DFT results

| Compound | Space group | Case | Method | Volume [Å³ per atom] | expt. |
|---|---|---|---|---|---|
| HfTiCSi | R3m | - | r²SCAN | 14.3 | - |
| NbPb$_2$ScO$_6$ | Pmm2, No. 25 | under uniaxial strain of -0.8% in the [010] direction | LDA | 13.2 | - |
| ZrGeO$_4$ | P-4m2, No. 115 | pressure: 12 GPa | GGA-PBEsol | 9.9 | ZrGeO4 (I41/a) at ambient pressure: volume 10.41 Å³/atom (diffraction) |
| Pt$_2$GeSi | Pmc2$_1$, No. 26 | - | PET-MAD-S 1.6 (machine-learned potential) | 15.8 | - |
| MoTiS$_4$ | Cm, No. 8 | - | LDA | 16.9 | - |
| In$_6$PAs$_2$Sb$_3$ | Cm, No. 8 | ε$_{biax}$ = -1% in the (100) plane | GGA-PBE | 26.4 | - |
| Ru$_2$HfN$_3$ | P-3m1, No. 164 | - | AM05 | 9.9 | - |
| Ni$_2$Co$_2$GeSi$_3$ | Pm, No. 6 | ε$_{biax}$ = -3% in the (100) plane | MACE-MPA-0 (machine-learned potential) | 11.9 | - |
| Sb4Ga3P5As2 | R3m | - | GGA-PBEsol | 26.2 | - |
| Cd$_2$SeTe | P3m1, No. 156 | ε$_{biax}$ = +3% in the (0001) plane | bond-order (force field) | 31.8 | - |
| rock salt SnTe | - | ε$_{biax}$ = +2.25% in the (0001) plane | r²SCAN | 33.0 | unstrained SnTe (Fm-3m): volume 31.11 Å³/atom (diffraction) |
| Fe$_3$Mo$_5$Zr$_4$ | C2/m, No. 12 | - | PET-OMat-S (machine-learned potential) | 16.7 | - |
| CoLiCs$_2$F$_6$ | P-3m1, No. 164 | - | PBE+U | 17.9 | - |
| InBNP | P3m1, No. 156 | ε$_{biax}$ = -1.6% in the (0001) plane | PET-MAD-S 1.6+D3(BJ) (machine-learned potential) | 13.3 | - |
| tetragonal TiSrO$_3$ | - | - | r²SCAN | 11.9 | volume 11.84 Å³/atom (diffraction) |
| GeTiO$_4$ | Cmmm, No. 65 | - | PET-OMat-S (machine-learned potential) | 10.3 | - |